First-principles data

B3 MgS by r²SCAN => bulk modulus B_0 60 GPa; vs expt.: MgS (Fm-3m): bulk modulus = 78.9 GPa (powder, high-pressure equation of state)
Ga₄Zn₂Hf₃ in C2/m, No. 12 by r²SCAN => σ_abs/V for a small spherical nanoparticle in water at λ = 400–700 nm 11 μm²/μm³, σ_abs/V for a small spherical nanoparticle in water at λ = 700–1350 nm 5.2 μm²/μm³
TiMg₃Li₂O₆ in C2/m, No. 12 by r²SCAN => ΔE_f -2.90 eV atom⁻¹
AlZnAg₂Ba in Imm2, No. 44 by r²SCAN => principal EFG component V_zz at the Ba site -1.63 ×10²¹ V/m², (V_xx − V_yy)/V_zz at the Ba site 0.99, Ba quadrupolar coupling magnitude 9.28 MHz, max. NQR freq. (Ba) 5.34 MHz, principal EFG component V_zz at the Zn site 2.94 ×10²¹ V/m², (V_xx − V_yy)/V_zz at the Zn site 0.48
C₃₆H₃₄CoN₂O₆ in P1̄, No. 2 by HSE06 => calculated E_g 2.65 eV
Ru₂NbTa₆ in C2/m, No. 12, Ru-99 Mossbauer data by r²SCAN => Ru IS vs. Ru metal 0.01 mm/s, quadrupole coupling eQV_zz at the Ru site 0.52 mm/s, principal EFG component V_zz at the Ru site 6.67 ×10²¹ V/m², (V_xx − V_yy)/V_zz at the Ru site 0.03
La₄Ge₂SeS in P2/m, No. 10 by r²SCAN+rVV10 (remark: metallic, and in good metals electrons carry most of the heat) => ratio of bulk to shear moduli (K/G) 1.74, speed of longitudinal sound waves 4.43 km s⁻¹, shear sound velocity 2.52 km s⁻¹, average speed of sound 2.81 km s⁻¹, Θ_D 272 K, κ_ph,min 0.56 W/m-K
SnCaSi₄O₁₀ in P4/ncc, No. 130 by r²SCAN => O 2p electron count per atom (filled states) 5.2, normalized first moment of the occupied O 2p projected density of states about the VBM -4.22 eV
TaCrCa₂O₆ in P2₁/c, No. 14 by r²SCAN+U => bulk modulus B_0 185 GPa
La₇Sr in Immm, No. 71 by r²SCAN => calculated E_g 0.00 eV
InMnMgO₄ in P4₁22, No. 91 by r²SCAN+U => principal EFG component V_zz at the Mg site 0.37 ×10²¹ V/m², (V_xx − V_yy)/V_zz at the Mg site 0.66, Mg quadrupolar coupling magnitude 1.79 MHz, max. NQR freq. (Mg) 0.499 MHz, principal EFG component V_zz at the Mn site -4.52 ×10²¹ V/m², (V_xx − V_yy)/V_zz at the Mn site 0.08
CsLiSbCl6 in P312 by r²SCAN+rVV10 => average QTAIM charge of Cs 0.90 e, average QTAIM charge of Li 0.91 e, average QTAIM charge of Sb 1.97 e, average QTAIM charge of Cl -0.63 e
BiAl₂Sr₆ in Immm, No. 71 by r²SCAN => total spin magnetic moment with spin-orbit coupling 1.10 μB per formula unit
C₁₀H₄N₂S₆ in P1̄, No. 2 by r²SCAN+rVV10 => bulk modulus B_0 15 GPa
C₉H₈ClCoN₃O₃ in Cc, No. 9 by r²SCAN+rVV10 shifted to the HSE06 gap => refractive index at 589 nm at 10° to the c axis 1.55, n (λ = 589 nm, E at 18° to a) 1.83, index of refraction along b at a wavelength of 589 nm 1.92
Ca2Sb2O7 in Imma by r²SCAN => 11 component of the elastic stiffness tensor in Voigt notation 316 GPa, 12 component of the elastic stiffness tensor in Voigt notation 105 GPa, 13 component of the elastic stiffness tensor in Voigt notation 77.2 GPa, 22 component of the elastic stiffness tensor in Voigt notation 271 GPa, 23 component of the elastic stiffness tensor in Voigt notation 96.4 GPa, 33 component of the elastic stiffness tensor in Voigt notation 263 GPa
GaCuIrMn in F4̄3m, No. 216 by r²SCAN => Fermi-level DOS including spin-orbit effects 0.32 per eV per atom
Sc4Mo2Zn3C3 in C2/c by r²SCAN => average atomic basin volume of scandium from Bader analysis 10.9 Å3, average atomic basin volume of molybdenum from Bader analysis 15.7 Å3, average atomic basin volume of zinc from Bader analysis 22.6 Å3, average atomic basin volume of carbon from Bader analysis 13.6 Å3
Zn₅LiF₁₂ in Cmmm, No. 65 by r²SCAN => average atomic basin volume of lithium from Bader analysis 3.0 Å3, average atomic basin volume of zinc from Bader analysis 8.2 Å3, average atomic basin volume of fluorine from Bader analysis 13.0 Å3
In₂Mg₂SeS₄ in P3̄m1, No. 164 by r²SCAN+rVV10 => energy separation ΔE to the next valence band 0.00 eV
tetragonal Cr₂NiO₄ by r²SCAN+U => principal EFG component V_zz at the Ni site 5.74 ×10²¹ V/m², (V_xx − V_yy)/V_zz at the Ni site 0.76, Ni quadrupolar coupling magnitude 22.5 MHz, max. NQR freq. (Ni) 12.3 MHz, principal EFG component V_zz at the Cr site -1.61 ×10²¹ V/m², (V_xx − V_yy)/V_zz at the Cr site 0.31
Y3FeAlS7 in P63 by r²SCAN => ΔE_f -1.85 eV atom⁻¹
AuNiLa₂C in P4/mmm, No. 123 by r²SCAN => cell volume per atom 21.2 Å^3/atom
beta-VAg₃O₄ by r²SCAN => O quadrupolar coupling magnitude 0.745 MHz, max. NQR freq. (O) 0.223 MHz
K4CaUSi4O14 in P-4n2 by HSE06 => calculated E_g 4.12 eV
RuPuF₆ in P1̄, No. 2 by r²SCAN => effective mass of holes in the [111̄] direction 16 m₀
Pt₃HfLa₂Ge₄ in P4̄m2, No. 115 by r²SCAN => average interband ε₂ between 800 and 2500 nm 24
V₂O₂IBr in Pmm2, No. 25 by r²SCAN+U+rVV10 => energy above the ground-state hull 43 meV/atom, crystallographic density D_x 4.88 g/cm3, DFT+SOC formation energy -1.723 eV atom⁻¹
CdTlLiSe₃ in Cm, No. 8 by r²SCAN+rVV10 => Tl 6s electron count per atom (filled states) 1.2, normalized first moment of the occupied Tl 6s projected density of states about the VBM -6.12 eV, Tl 6p electron count per atom (filled states) 1.5, Cd 4d electron count per atom (filled states) 10, normalized first moment of the occupied Cd 4d projected density of states about the VBM -7.71 eV, Se 4p electron count per atom (filled states) 4.8
AcLi₂PO in Cmcm, No. 63 by r²SCAN => average atomic basin volume of lithium from Bader analysis 3.2 Å3, average atomic basin volume of actinium from Bader analysis 23.5 Å3, average atomic basin volume of phosphorus from Bader analysis 34.6 Å3, average atomic basin volume of oxygen from Bader analysis 15.8 Å3
AgPdSc₄ in F4̄3m, No. 216 by r²SCAN => intensity reflection coefficient at 450 nm 47 %, intensity reflection coefficient at 550 nm 60 %, intensity reflection coefficient at 633 nm 56 %, intensity reflection coefficient at 650 nm 56 %
Mn₂C in P3̄1m, No. 162 by r²SCAN => principal EFG component V_zz at the Mn site -3.29 ×10²¹ V/m², (V_xx − V_yy)/V_zz at the Mn site 0.31, Mn quadrupolar coupling magnitude 26.3 MHz, max. NQR freq. (Mn) 7.73 MHz